| Formula | Space group | Case | observed | Theory | Remark | Result |
|---|---|---|---|---|---|---|
| Nb4S3Se5 | P3m1, trigonal | +2.4% uniaxial strain along [1-100] | - | r2SCAN+D3(BJ) | - | lowest q = 0 optical phonon frequency ν_opt (minus sign if imaginary) 10.93 1/cm |
| Sr2Ni2Ru2Si3Ge | C2, monoclinic | -1.5% biaxial strain in the (001) plane | - | DFT-HSE06 | - | density of electronic states g(E) within roughly 0.2 eV on either side of the Fermi level 0.241 states/eV per atom; ΔE vs. the undeformed cell 4.981 meV atom⁻¹; average of the two in-plane principal stresses (tension taken as positive) -3.191 GPa |
| IrSiS | P21/c | - | - | B1WC | - | calculated minimum direct energy gap 2.165 eV |
| Na4RaP2 | R-3m, rhombohedral | -3% uniaxial strain along [1-100] | - | PET-MAD-S 1.6+D3(BJ) (machine-learned potential) | - | atomic volume 25.2 Å³ per atom |
| rhombohedral Bi2Te3 | R-3m, rhombohedral | at 6 GPa | Bi2Te3 (rhombohedral tetradymite, R-3m) at ambient pressure: band gap = 0.15 eV (spectroscopy) | HSE06+D3(BJ) | - | calculated bandgap energy 0.55 eV |
| Zr8CN | Fm-3m, cubic | - | - | DFT-PBEsol | - | lowest q = 0 optical phonon frequency ν_opt (minus sign if imaginary) 57.87 1/cm |
| 3C-AlN | - | -2% uniaxial strain along [110] | AlN (F-43m): highest zone-centre phonon = 646 cm⁻¹ (film, infrared spectroscopic ellipsometry) | DFT-r2SCAN | without LO-TO splitting | highest-frequency Γ mode without LO–TO splitting 681 1/cm |
| DyTi2Co2 | I4/mmm, tetragonal | +1.5% uniaxial strain along [100] | - | SevenNet-0 (machine-learned potential) | doubtful: it relaxed to a cell whose proportions differ from the given one's by over 8% | ΔE vs. the undeformed cell 1.039 meV atom⁻¹; longitudinal stress in uniaxial tension (+) or compression (−) 1.329 GPa |
| HgWO4 | C2/c, monoclinic | - | - | optB86b-vdW+U | - | calculated bandgap energy 2.32 eV |
| Cu2AgB | R3m, rhombohedral | - | - | PET-OMat-S (machine-learned potential) | - | B0 118 GPa |
| TaMoPt4 | Pmmm | - | - | PET-MAD-S 1.6 (machine-learned potential) | - | B0 232 GPa |
| NbWSSe3 | P3m1 | at 8 GPa | - | optB88-vdW | - | atomic volume 18.8 Å³ per atom |
| Cu2Ge3S2Se3 | R3m | at 0.5 GPa | - | DFT-r2SCAN | - | density of electronic states g(E) within roughly 0.2 eV on either side of the Fermi level 0.470 states/eV per atom |
| TiAg2 | Cmcm, orthorhombic | - | - | PET-OMat-S (machine-learned potential) | not the ground state | atomic volume 17.2 Å³ per atom |
| TiSnS4 | P-3m1, trigonal | +1.5% biaxial strain in the (0001) plane | - | SOGGA11-X | - | calculated bandgap energy 2.93 eV |
| CaY2Au3 | P4/mmm | - | - | DFT-r2SCAN | - | density of electronic states g(E) within roughly 0.4 eV on either side of the Fermi level 0.575 states/eV per atom |